compound; space group; system; expt.; functional; remark; result
ordered Cs0.5Rb0.5Ag3TeS; Cm, #8; -; -; DFT (r2SCAN); -; computed band gap 1.9 eV
ZrTi2WC4; C2/m; -; -; BEEF-vdW; -; formation energy -0.7 eV/atom
Hf6PtSe2; P-62m, #189; -; -; DFT-PBEsol; -; lowest optical phonon at the zone centre (negative if imaginary) 62.97 cm⁻¹
ordered In0.75Ga0.25P0.5As0.5; P-4m2, #115; neutral Ga on the As site (Ga_{As}) (site 3 of 3), 32-site supercell; -; DD-RSH-CAM; doubtful: a hybrid seldom loses a moment, so this one has probably kept a false state from its start; "computed gap between filled and empty levels 0.000 eV; net spin moment of the cell 0.000 μB; largest spin moment on one atom 0.000 μB"
CdS; Cm; -; CdS (F-43m): volume = 24.81 Å³/atom (diffraction); SevenNet-l3i5 (machine-learned potential); -; volume 26 Å³/atom
MnCr2O8; P-3, #147; two-dimensional structure, layer count 2; -; HISS; -; net magnetic moment 0.3 μB/atom
Mg2HgZn3S6; Cm, #8; neutral Zn vacancy (V_{Zn}) (site 3 of 3), 36-site supercell; -; hybrid DFT (HSE06); -; "computed widest gap near the Fermi level 2.266 eV; computed gap between filled and empty levels 2.266 eV"
Bi2OS2; Cmc21, #36; neutral S vacancy (V_{S}) (9-fold site), 30-atom simulation cell, with respect to the elemental phases; -; MACE-MPA-0 (machine-learned potential); doubtful: it relaxed to a cell whose proportions differ from the given one's by over 8%; formation energy 1.8 eV